First-principles data

Compound & Symmetry & Case & lab value & Method & Result \\
\hline
B3 aluminum antimonide & - & - & volume 28.86 Å³/atom (diffraction) & DFT (r2SCAN) & volume 29.5 Å³ per atom \\
TiPd3Si3 & Cmc2_1 & - & - & DFT (r2SCAN) & formation energy -0.63 eV per atom \\
Na-ordered P2-NaCo2O4 & - & - & - & r2SCAN+U & volume 10.8 Å³ per atom \\
potassium amide (KNH2) & P2_1/m & - & - & DFT (r2SCAN) & net magnetic moment 0.00 μB per atom \\
Zr5O3 & P2_1 & - & - & DFT (r2SCAN) & density 6.76 g/cm³; energy above competing phases 35 meV/atom; cohesive energy 6.80 eV/atom; states at Fermi level 0.25 per eV per atom \\
GdLuY2RuBr5 & P1 & - & - & r2SCAN+U & formation energy -1.47 eV per atom \\
silver oxide (Ag2O) & Pnnm & - & Ag2O (Pn-3m): volume 17.50 Å³/atom (diffraction); Ag2O (cubic, Pn-3m): formation enthalpy -31 kJ/mol (298 K) & the learned potential PET-MAD, at its own relaxed structure and not DFT's & volume in a learned potential, at its own relaxed structure 15.33 Å³ per atom; formation energy in a learned potential, at its own relaxed structures -0.039 eV per atom; energy above rivals in a learned potential, at its own relaxed structures 114 meV per atom \\
Ga2SiN3 & C2/m & - & - & DFT (r2SCAN) & theoretical band gap 2.94 eV \\
Hf2TiO5 & P-1 & - & - & r2SCAN+U & volume 12.0 Å³ per atom \\
SrMg2In2N4 & P-3m1 & - & - & DFT (r2SCAN) & net magnetic moment 0.00 μB per atom \\
BaMnTaO5 & P4/mmm & - & - & r2SCAN+U & largest atomic moment 3.24 μB; magnetisation 0.00 T; lead of parallel spins over the best other order -83 meV per magnetic atom \\
WNiB & P-62m & - & - & DFT (r2SCAN) & volume 10.3 Å³ per atom \\
In2SiO5 & Pnnm & - & - & DFT (r2SCAN) & formation energy -2.23 eV per atom \\
CsLi5Te3 & P42/mnm & no spin & - & HSEsol & volume 26.9 Å³ per atom \\
AuCrS2 & P6_3/mmc & - & - & DFT (r2SCAN) & largest atomic moment 2.74 μB; magnetisation 0.00 T; lead of parallel spins over the best other order -8 meV per magnetic atom \\
Y2Si & Pnma & no spin & - & DFT (r2SCAN) & formation energy -0.59 eV per atom \\